First-principles data

We ran B3LYP on Tb3Fe5O12 (Ia-3d) (remark: 4f levels left out) and found that its calculated band gap Eg is 3.3 eV.
Experiment gives NiZr (Cmcm) a volume of 16.65 Å³/atom (diffraction). When CrB-type NiZr is calculated with MACE-MPA-0 (a learned potential that was trained on PBE), at its own relaxed structure and not DFT's, the cell volume per atom is 17 A^3/atom.
As measured, SnZrPd2 (Fm-3m) has a = 6.561 Å (cubic MnCu2Al-type full Heusler, 300 K, powder XRD). When Heusler SnZrPd2 is calculated with rev-vdW-DF2, the lattice constant a is 6.595 angstrom.
We ran revPBE on Bi6Cu3S10I (Pnma) and found that its calculated band gap Eg is 0.5 eV.
When B19 TiPd (Pmma) is calculated with SCAN, the Ti spin magnetic moment ms is 0.37 Bohr magnetons.
In the lab, ErPt3 (Pm-3m) shows a = 4.05 Å (ordered Cu3Au type). When ErPt3 (Pm-3m) is calculated with vdW-DF3-opt2, the lattice constant a is 4.068 angstrom.
We ran r2SCAN+D3 on strontium lithium aluminum nitride (P-1) and found that its cell volume per atom is 11 A^3/atom.
When zincblende beryllium monosulfide is calculated with LDA, the cell volume per atom is 14 A^3/atom.
When ZrIr (Pm-3m) is calculated with HSE06+D3, the magnetization M is 0.2 μ_B/atom.
As measured, Cs2Ba3P4O14 (P212121) has a volume of 17.60 Å³/atom (296 K, diffraction). We ran LDA on Cs2Ba3P4O14 (P212121) and found that its cell volume per atom is 17 A^3/atom.
We ran r2SCAN+D3 on V4Ba3O13 (C2/c) and found that its ε∞ is 3.36.
We ran HSE06 on antifluorite sodium monoxide and found that its calculated band gap Eg is 3.5 eV.
When WO2 (P21/c) is measured, the formation enthalpy is -562.8 kJ/mol. We ran revPBE+D3 on monoclinic tungsten(IV) oxide and found that its formation energy from the elements is -1.8 eV per atom.
In experiments on BiTeCl (P63mc), the band gap is 0.77 eV (an absorption edge that doping may raise slightly, at 5 K, by infrared transmission, on thin flakes). When BiTeCl (P63mc) is calculated with PBEsol, the calculated band gap Eg is 1.2 eV.
We ran PBE on spinel V2CuS4 (remark: in its own antiferromagnetic order) and found that its magnetization M is 0.0 μ_B/atom.
As measured, MnWO4 (P2/c) has an ordered moment of 4.5 μB (wolframite, monoclinic P2/c, for Mn, 9 K, neutron diffraction). We ran LAK on huebnerite manganese tungsten oxide and found that its Mn spin magnetic moment ms is 4.15 Bohr magnetons.